DFT results

[mBEEF] TaS₂F [Imma, orthorhombic]: formation energy from the elements = -1.34 eV per atom
[r2SCAN] Ba₂CaS₃ [Immm, orthorhombic]: formation energy from the elements = -2.38 eV per atom
[r2SCAN+rVV10] ScZr4 [I4/m]: formation energy from the elements = 0.04 eV per atom
[HSE06] InGaSeS [Pm, monoclinic]: formation energy from the elements = -0.54 eV per atom
[PET-MAD-S 1.6 (machine-learned potential)] NbRe₃ [P4₂/mmc, tetragonal]: formation energy from the elements = -0.07 eV per atom
[r2SCAN] Na3AlP2 [Ibam]: formation energy from the elements = -0.66 eV per atom
[RPA@r2SCAN] ScTaC₂ [R3m, rhombohedral] (remark: doubtful: it includes the strain energy of another functional's geometry): formation energy from the elements = -0.41 eV per atom
[PBEsol] LaFe₂C₂ [I4/mmm, tetragonal]: formation energy from the elements = -0.33 eV per atom
[r2SCAN] ZrVGa [P4/nmm, tetragonal]: formation energy from the elements = -0.45 eV per atom
[MACE-MPA-0 (machine-learned potential)] Mn₃Si [Fm-3m, cubic]: formation energy from the elements = -0.33 eV per atom [measured: formation enthalpy = -0.2863 eV/atom (cubic, 298 K)]
[BLYP] K₂PdO₂ [Cmc2₁, orthorhombic] (remark: doubtful: it includes the strain energy of another functional's geometry): formation energy from the elements = -1.14 eV per atom
[r2SCAN-L] InGa₃Al₃As₇ [R3m, rhombohedral] (remark: doubtful: it includes the strain energy of another functional's geometry): formation energy from the elements = -0.47 eV per atom
[optB86b-vdW] In₂GaAl₂As₅ [I-4m2, tetragonal] (remark: doubtful: it includes the strain energy of another functional's geometry): formation energy from the elements = -0.31 eV per atom
[WC] CuGaI4 [I-4] (remark: doubtful: it includes the strain energy of another functional's geometry): formation energy from the elements = -0.57 eV per atom
[LDA] CaIn4Sb2 [R-3m] (remark: doubtful: it includes the strain energy of another functional's geometry): formation energy from the elements = -0.15 eV per atom
[PBEsol] Hf₂TaCN₂ [I4mm, tetragonal]: formation energy from the elements = -1.38 eV per atom
[PBEsol] YCuP [P-62m, hexagonal]: formation energy from the elements = -0.87 eV per atom
[LDA] Au₂Ga [P6₃/mmc, hexagonal]: formation energy from the elements = -0.13 eV per atom
[HSE06] Hf₂Ti₂N₄SO [Amm2, orthorhombic]: formation energy from the elements = -1.80 eV per atom
[PET-MAD-S 1.6 (machine-learned potential)] Sr₂PbS₄ [P2₁/m, monoclinic]: formation energy from the elements = -1.43 eV per atom
[r2SCAN-L] AuGaTe₂ [P1, triclinic] (remark: doubtful: it relaxed to a cell whose proportions differ from the given one's by over 8%): formation energy from the elements = -0.22 eV per atom
[r2SCAN] Cu₂ScAlCl₈ [C2, monoclinic]: formation energy from the elements = -1.56 eV per atom
[PBEsol] GaMoO₄F [P4/nmm, tetragonal]: formation energy from the elements = -2.06 eV per atom
[r2SCAN] AlRh [I4₁/amd, tetragonal]: formation energy from the elements = -0.78 eV per atom [measured: AlRh (Pm-3m): formation enthalpy = -212.7 kJ/mol (powder, direct synthesis calorimetry)]
[PBEsol] Ag₈SeF₆ [R-3, rhombohedral]: formation energy from the elements = -0.75 eV per atom
[HSE06] Y₄P₃Se [I4/mmm, tetragonal] (remark: doubtful: it includes the strain energy of another functional's geometry): formation energy from the elements = -1.97 eV per atom
[r2SCAN] Cs₂CoF₆ [Fm-3m, cubic] (remark: doubtful: the run may have ended in a false, metastable or unconverged electronic or spin state): formation energy from the elements = -2.52 eV per atom
[MS-PBEl] AgInGeO₄ [I-4, tetragonal] (remark: doubtful: it includes the strain energy of another functional's geometry): formation energy from the elements = -1.16 eV per atom
[r2SCAN] HfRuVSi2 [I-4m2] (remark: doubtful): formation energy from the elements = -0.60 eV per atom
[HSE06] In₄Ni₄Bi₃Sb [P-43m, cubic]: formation energy from the elements = -0.12 eV per atom
[PBEsol] PbSbO₂F [P2₁/m, monoclinic]: formation energy from the elements = -1.59 eV per atom
[LDA] PbZnS₂ [R-3m, rhombohedral]: formation energy from the elements = -0.57 eV per atom